Simulation summary

According to PBEsol, xenotime YPO4 in I41/amd has a volume of 12 Å³/atom. Experiment gives YPO4 (I41/amd) a volume of 11.90 Å³/atom (diffraction).

According to rev-vdW-DF2, Ga<sub>3</sub>ScB<sub>2</sub>N<sub>6</sub> in P3m1, No. 156 has a volume of 11 Å³/atom.

At the PET-OMat-S+D3(BJ) (machine-learned potential) level, ordered Sn<sub>0.25</sub>Ge<sub>0.75</sub>O<sub>2</sub> in C2/m, No. 12 shows a volume of 10 Å³/atom.

At the SevenNet-l3i5 (machine-learned potential) level, Sr<sub>2</sub>MnCoO<sub>6</sub> in Fm-3m, No. 225 shows a volume of 12 Å³/atom.

According to WC, Rb4SnO4 in P-1 (+3% uniaxial strain along [100]) has a volume of 22 Å³/atom. Measurements on unstrained Rb4SnO4 (P-1) find a volume of 22.45 Å³/atom (293 K, diffraction).

At the PET-MAD-S 1.6 (machine-learned potential) level, Si in Pm-3m (at 10 GPa) shows a volume of 15 Å³/atom. In experiments on Si (Fd-3m) at ambient pressure, the volume is 20.02 Å³/atom (300 K, diffraction).

According to rigid-ion Morse (force field), ordered Mg<sub>0.75</sub>Zn<sub>0.25</sub>O in Cmmm, No. 65 (+1.5% uniaxial strain along [100]) has a volume of 9 Å³/atom.

According to PBE, CrMn<sub>3</sub>Ge<sub>4</sub> in R3, No. 146 (-2.4% uniaxial strain along [0001]) has a volume of 13 Å³/atom.

At the GFN1-xTB (tight binding) level, bismuth(III) telluride in R-3m, No. 166 (-1% biaxial strain in the (0001) plane) shows a volume of 30 Å³/atom. In experiments on unstrained Bi2Te3 (R-3m), the volume is 33.87 Å³/atom (diffraction).

According to PBE+D3(BJ), ordered In<sub>0.25</sub>Ga<sub>0.75</sub>Se in P3m1, No. 156 has a volume of 26 Å³/atom.

According to PBEsol, Cs<sub>2</sub>SrV<sub>4</sub>O<sub>12</sub> in P4/mmm, No. 123 (at 6 GPa) has a volume of 17 Å³/atom. In experiments on Cs2SrV4O12 (P4/mmm) at ambient pressure, the volume is 18.40 Å³/atom (diffraction).

At the PBEsol level, CdZnSSe in P3m1, No. 156 shows a volume of 24 Å³/atom.

According to SevenNet-0 (machine-learned potential), TaPbSe<sub>2</sub> in P-6m2, No. 187 has a volume of 25 Å³/atom. Measurements on it find a volume of 23.96 Å³/atom (diffraction).

At the rSCAN level, rock-salt TiN in Fm-3m (-2% uniaxial strain along [001]) shows a volume of 9 Å³/atom. As measured, unstrained TiN (Fm-3m) has a volume of 9.51 Å³/atom (diffraction).

At the AM05 level, ZrWN2 in P-6 shows a volume of 12 Å³/atom.

At the PET-OMat-S (machine-learned potential) level, Al<sub>4</sub>PAs<sub>2</sub>Sb in Pmm2, No. 25 shows a volume of 24 Å³/atom.

According to GFN1-xTB (tight binding), ordered Sn<sub>0.125</sub>Ge<sub>0.875</sub> in Cm, No. 8 (at 0.5 GPa) has a volume of 25 Å³/atom.

At the MACE-MPA-0 (machine-learned potential) level, Hf<sub>3</sub>SnO<sub>8</sub> in P4/mmm, No. 123 shows a volume of 11 Å³/atom.

At the PET-OMat-S (machine-learned potential) level, PtPd3Si4 in P4mm shows a volume of 15 Å³/atom.

According to PET-OMAD-S+D3(BJ) (machine-learned potential), Bi<sub>2</sub>SbTe<sub>3</sub> in P3m1, No. 156 (+1% biaxial strain in the (0001) plane) has a volume of 31 Å³/atom.

According to PET-OMAD-S+D3(BJ) (machine-learned potential), Sc3AlN4 in P4/mmm (+1.2% uniaxial strain along [110]) has a volume of 10 Å³/atom.

At the rSCAN level, Co<sub>7</sub>NiSi<sub>8</sub> in R3, No. 146 (+1.5% biaxial strain in the (0001) plane) shows a volume of 11 Å³/atom.

According to MACE-MPA-0 (machine-learned potential), LaYTaNbO<sub>8</sub> in P2, No. 3 has a volume of 13 Å³/atom.

At the SevenNet-l3i5 (machine-learned potential) level, ScGaAl<sub>2</sub>O<sub>6</sub> in R3, No. 146 (R3 order with 38% unlike pairs) shows a volume of 10 Å³/atom.

At the rigid-ion Morse (force field) level, geikielite (MgTiO3) in R-3 (at 5 GPa) shows a volume of 10 Å³/atom. Experimentally, MgTiO3 (R-3) at ambient pressure has a volume of 10.25 Å³/atom (diffraction).

According to r²SCAN, CsAsBr4 in Cmmm has a volume of 41 Å³/atom.

According to WC, CsCl-type ZrRu (at 2 GPa) has a volume of 17 Å³/atom. When ZrRu (Pm-3m) at ambient pressure is measured, the volume is 17.21 Å³/atom (diffraction).

At the PBEsol level, ordered PdGe<sub>0.5</sub>Si<sub>0.5</sub> in Pmn2<sub>1</sub>, No. 31 (-2% biaxial strain in the (100) plane) shows a volume of 15 Å³/atom.

According to r²SCAN, Zr3HfO8 in P4/mmm (at 1.5 GPa) has a volume of 11 Å³/atom.

At the PET-OMat-S (machine-learned potential) level, Mn<sub>6</sub>Pt<sub>5</sub>Co in Pmmm, No. 47 shows a volume of 15 Å³/atom.

According to PET-OMat-S (machine-learned potential), ZnCd<sub>2</sub>Hg<sub>3</sub>S<sub>3</sub>Te<sub>3</sub> in Cm, No. 8 (-1% biaxial strain in the (001) plane) has a volume of 30 Å³/atom.

At the MACE-MPA-0 (machine-learned potential) level, CdZnW<sub>2</sub>O<sub>8</sub> in P2, No. 3 (-1% biaxial strain in the (001) plane) shows a volume of 12 Å³/atom.